DFT results

LaSb3O9 (Cmcm); Boltzmann equation in r²SCAN; relative coherence contribution to the lattice thermal conductivity at 300 K (BTE, r2SCAN) 5.00 %; κ_ph anisotropy ratio (max/min, 300 K, r2SCAN-BTE) 1.71; r2SCAN BTE phonon thermal conductivity κ_ph in the direction of poorest heat conduction at 300 K 5.21 W/m·K; r2SCAN Boltzmann-equation mean phonon linewidth relative to frequency at 300 K 1.30 %; r2SCAN direction-averaged lattice thermal conductivity κ_L at 300 K 6.98 W/m·K
ordered GaAs0.25P0.75 (Amm2, No. 38); Boltzmann equation in r²SCAN+rVV10; relative coherence contribution to the lattice thermal conductivity at 300 K (BTE, r2SCAN) 0.24 %; κ_ph anisotropy ratio (max/min, 300 K, r2SCAN-BTE) 1.18; r2SCAN BTE phonon thermal conductivity κ_ph in the direction of poorest heat conduction at 300 K 44.06 W/m·K; r2SCAN Boltzmann-equation mean phonon linewidth relative to frequency at 300 K 0.52 %; average lattice thermal conductivity at 300 K (r2SCAN+rVV10) 47.43 W/m·K
Li7TaO6 (R3, No. 146); Boltzmann equation in r²SCAN; relative coherence contribution to the lattice thermal conductivity at 300 K (BTE, r2SCAN) 19.30 %; κ_ph anisotropy ratio (max/min, 300 K, r2SCAN-BTE) 1.38; r2SCAN BTE phonon thermal conductivity κ_ph in the direction of poorest heat conduction at 300 K 3.40 W/m·K; r2SCAN Boltzmann-equation mean phonon linewidth relative to frequency at 300 K 4.42 %; r2SCAN direction-averaged lattice thermal conductivity κ_L at 300 K 3.83 W/m·K
fluorite cadmium(II) fluoride (Fm-3m, No. 225); Boltzmann equation in r²SCAN; relative coherence contribution to the lattice thermal conductivity at 300 K (BTE, r2SCAN) 9.15 %; κ_ph anisotropy ratio (max/min, 300 K, r2SCAN-BTE) 1.00; r2SCAN BTE phonon thermal conductivity κ_ph in the direction of poorest heat conduction at 300 K 4.46 W/m·K; r2SCAN Boltzmann-equation mean phonon linewidth relative to frequency at 300 K 7.20 %; r2SCAN direction-averaged lattice thermal conductivity κ_L at 300 K 4.46 W/m·K [observed: thermal conductivity = 4.3 W/(m K) (300 K)]
stannite-type Cu2ZnSiTe4; Boltzmann equation in r²SCAN; relative coherence contribution to the lattice thermal conductivity at 300 K (BTE, r2SCAN) 1.38 %; κ_ph anisotropy ratio (max/min, 300 K, r2SCAN-BTE) 1.26; r2SCAN BTE phonon thermal conductivity κ_ph in the direction of poorest heat conduction at 300 K 7.30 W/m·K; r2SCAN Boltzmann-equation mean phonon linewidth relative to frequency at 300 K 1.02 %; r2SCAN direction-averaged lattice thermal conductivity κ_L at 300 K 8.6 W/m·K
ScInS3 (Cmc2_1, No. 36); Boltzmann equation in r²SCAN+rVV10; relative coherence contribution to the lattice thermal conductivity at 300 K (BTE, r2SCAN) 2.00 %; κ_ph anisotropy ratio (max/min, 300 K, r2SCAN-BTE) 5.82; r2SCAN BTE phonon thermal conductivity κ_ph in the direction of poorest heat conduction at 300 K 1.40 W/m·K; r2SCAN Boltzmann-equation mean phonon linewidth relative to frequency at 300 K 1.80 %; average lattice thermal conductivity at 300 K (r2SCAN+rVV10) 5.16 W/m·K
Sr2Bi2Te5 (P-3m1, No. 164); Boltzmann equation in r²SCAN+rVV10; relative coherence contribution to the lattice thermal conductivity at 300 K (BTE, r2SCAN) 7.93 %; κ_ph anisotropy ratio (max/min, 300 K, r2SCAN-BTE) 2.69; r2SCAN BTE phonon thermal conductivity κ_ph in the direction of poorest heat conduction at 300 K 0.80 W/m·K; r2SCAN Boltzmann-equation mean phonon linewidth relative to frequency at 300 K 1.75 %; isotropic average of the lattice thermal conductivity tensor at 300 K (Boltzmann transport, r2SCAN meta-GGA) 1.70 W/m·K
Li2CdO2 (P-3m1); Boltzmann equation in r²SCAN; relative coherence contribution to the lattice thermal conductivity at 300 K (BTE, r2SCAN) 5.57 %; κ_ph anisotropy ratio (max/min, 300 K, r2SCAN-BTE) 1.31; r2SCAN BTE phonon thermal conductivity κ_ph in the direction of poorest heat conduction at 300 K 5.49 W/m·K; r2SCAN Boltzmann-equation mean phonon linewidth relative to frequency at 300 K 3.61 %; isotropic average of the lattice thermal conductivity tensor at 300 K (Boltzmann transport, r2SCAN meta-GGA) 6.64 W/m·K
CaZn(CO3)2 (R-3, No. 148); Boltzmann equation in r²SCAN; relative coherence contribution to the lattice thermal conductivity at 300 K (BTE, r2SCAN) 10.15 %; κ_ph anisotropy ratio (max/min, 300 K, r2SCAN-BTE) 1.17; r2SCAN BTE phonon thermal conductivity κ_ph in the direction of poorest heat conduction at 300 K 3.87 W/m·K; r2SCAN Boltzmann-equation mean phonon linewidth relative to frequency at 300 K 2.86 %; r2SCAN direction-averaged lattice thermal conductivity κ_L at 300 K 4.3 W/m·K
Hg3CdTe4 (P-43m); Boltzmann equation in r²SCAN; relative coherence contribution to the lattice thermal conductivity at 300 K (BTE, r2SCAN) 10.84 %; r2SCAN Boltzmann-equation mean phonon linewidth relative to frequency at 300 K 6.43 %
Ta3N5 (Cmcm); Boltzmann equation in r²SCAN; relative coherence contribution to the lattice thermal conductivity at 300 K (BTE, r2SCAN) 3.00 %; κ_L,max/κ_L,min (r2SCAN, 300 K) 1.5; lowest directional κ_L at 300 K (r2SCAN) 11.01 W/m·K; mean fractional phonon linewidth ⟨Γ/ω⟩ at T = 300 K from r²SCAN 1.9 %; isotropic average of the lattice thermal conductivity tensor at 300 K (Boltzmann transport, r2SCAN meta-GGA) 13.74 W/m·K
ordered ZnSe0.8S0.2 (R3m, No. 160); Boltzmann equation in r²SCAN; relative coherence contribution to the lattice thermal conductivity at 300 K (BTE, r2SCAN) 1.20 %; κ_ph anisotropy ratio (max/min, 300 K, r2SCAN-BTE) 1.18; lowest directional κ_L at 300 K (r2SCAN) 13.3 W/m·K; r2SCAN Boltzmann-equation mean phonon linewidth relative to frequency at 300 K 1.34 %; isotropic average of the lattice thermal conductivity tensor at 300 K (Boltzmann transport, r2SCAN meta-GGA) 14.93 W/m·K